DFT results

C6H17BiN2O5 in P-1
functional: PBEsol+D3(BJ)
remark: doubtful
harmonic mean of the directional hole effective masses: 7.515 m₀

CO2 in Pbcn, at 2 GPa
functional: r²SCAN+D4
atomic volume: 12.4 A^3/atom
experiment: CO2 (Pa-3) at ambient pressure: volume = 14.82 Å³/atom (150 K, diffraction)

Hg7In in Fm-3m
functional: HSE06
bulk elastic modulus: 14 GPa

CdSiCl6 in R-3, rhombohedral
functional: GLLB-SC
harmonic mean of the directional hole effective masses: 1.885 m₀